DFT results

| formula | symmetry | system | theory | remark | result | experiment |
|---|---|---|---|---|---|---|
| Mg1 Mn1 | Pm-3m, cubic | - | PBEsol | not the ground state | density 4.098 g/cm³; lattice constant a 3.178 Å | - |
| cubic perovskite BaMoO3 | - | at 2 GPa | PBEsol | - | lowest optical phonon at the zone centre (negative if imaginary) 141.9 cm⁻¹ | - |
| S4 Se2 Sn3 | P3m1, trigonal | under biaxial strain of +3.6% in the (0001) plane, other dimensions fixed | PBE+D3(BJ) | - | mean distance to the nearest neighbour 2.661 Å; shortest distance from S to its first shell of neighbours 2.635 Å; longest distance from S to its first shell of neighbours 2.646 Å | - |
| C1 Nb1 Ta1 | P3m1, trigonal | (10-10) in-plane biaxial strain of +3% | RPBE | - | energy relative to the unstrained cell 32.50 meV/atom; mean in-plane stress, positive in tension 11.41 GPa | - |
| Sc6Fe16Ge7 | Fm-3m | - | PBE | - | lattice constant a 11.68 Å | - |
| Mn1 Te1 | P63/mmc, hexagonal | - | SevenNet-0 (machine-learned potential) | doubtful: it relaxed to a cell whose proportions differ from the given one's by over 8%; without LO-TO splitting | highest zone-center phonon frequency 159 cm-1 | Mn1 Te1 (F-43m): highest zone-centre phonon 190 cm⁻¹ (film, 17 K, Raman scattering) |
| Mg2 N2 Sr1 | P4mm, tetragonal | uniaxially strained by -1.5% along [100], zero transverse strain | PBEsol | - | calculated band gap 1.20 eV | - |
| HgCo5O8 | F-43m | - | PBE+U | - | formation energy -1.21 eV/atom | - |